{"compound": "1T-zirconium(IV) selenide", "method": "rVV10", "theoretical direct band gap [eV]": 0.959, "experiment": "smallest direct gap = 1.61 eV"}
{"compound": "gamma-silver monoiodide", "system": "initially I-4m2", "method": "SCAN", "energy difference ΔE with respect to the wurtzite phase [meV atom⁻¹]": 0.49}
{"compound": "PdCuSn8", "space_group": "C222", "method": "MACE-MPA-0 (machine-learned potential)", "minimum optical phonon frequency ω_min at the Γ point (imaginary modes negative) [cm⁻¹]": 28.98}
{"compound": "PbCdS2", "space_group": "R3m", "system": "under 4 GPa pressure", "method": "PET-OMat-S (machine-learned potential)", "cell volume per atom [Å³ per atom]": 28.1}
{"compound": "Ba2TiMnO6", "space_group": "P4/mmm", "system": "on the lattice of Ba2ZrMnO6", "method": "BLYP", "net magnetization [μB/atom]": 0.31}
{"compound": "Hf3TaNb2C6", "space_group": "P-3m1", "method": "PET-MAD-S 1.6 (machine-learned potential)", "minimum optical phonon frequency ω_min at the Γ point (imaginary modes negative) [cm⁻¹]": 74.18}
{"compound": "orthorhombic Ba2SiO4", "space_group": "Pnma", "system": "at 6 GPa", "method": "HSE06@PBE", "theoretical bandgap energy [eV]": 6.74}
{"compound": "MoAg", "space_group": "Cmmm", "system": "+0.8% biaxial strain in the (001) plane", "method": "DFT-PBEsol", "cell volume per atom [Å³ per atom]": 15.8}
{"compound": "AuScSSe", "space_group": "P3m1", "method": "PBE+D3(BJ)", "formation energy from the elements [eV/atom]": -0.93}
{"compound": "ZrSn3Se8", "space_group": "P-3m1", "system": "+1.5% biaxial strain parallel to (0001), zero out-of-plane strain", "method": "DFT-r2SCAN", "directional harmonic mean hole mass ⟨1/mh*⟩⁻¹ [mₑ]": 0.533}
{"compound": "tetragonal FeTe", "space_group": "P4/nmm", "method": "revTPSS", "density of states N(E) averaged over approximately EF ± 0.2 eV [states/eV per atom]": 0.586, "mean magnitude of the group velocity on the Fermi surface [10⁵ m/s]": 3.206, "spin polarisation near the Fermi level [%]": 36.00, "maximum local spin moment [μB]": 2.060, "experiment": "ordered moment = 2 μB (for Fe, approximate value, slight excess Fe, neutron diffraction)"}
{"compound": "YPtSb", "space_group": "F-43m", "method": "DFT (LDA)", "remark": "doubtful: the gap is so narrow that the bands may be inverted", "electron band mass [mₑ]": 0.03}
{"compound": "Cu2GePAs", "space_group": "P4mm", "system": "fixed Cu2PbPAs cell", "method": "SCAN", "remark": "doubtful", "density of states N(E) averaged over approximately EF ± 0.2 eV [states/eV per atom]": 0.421}
{"compound": "WZr3SeTe7", "space_group": "Pm", "method": "optB88-vdW", "cell volume per atom [Å³ per atom]": 30.3}
{"compound": "ε-Ag3Sn", "space_group": "Pmmn", "system": "+2.4% biaxial strain in the (010) plane", "method": "PBE+SOC", "density of states N(E) averaged over approximately EF ± 0.2 eV [states/eV per atom]": 0.291}
{"compound": "FeCuSi2", "space_group": "Pmn2_1", "method": "PET-OMat-S (machine-learned potential)", "remark": "doubtful: it relaxed to a cell whose proportions differ from the given one's by over 8%", "formation energy from the elements [eV/atom]": -0.16}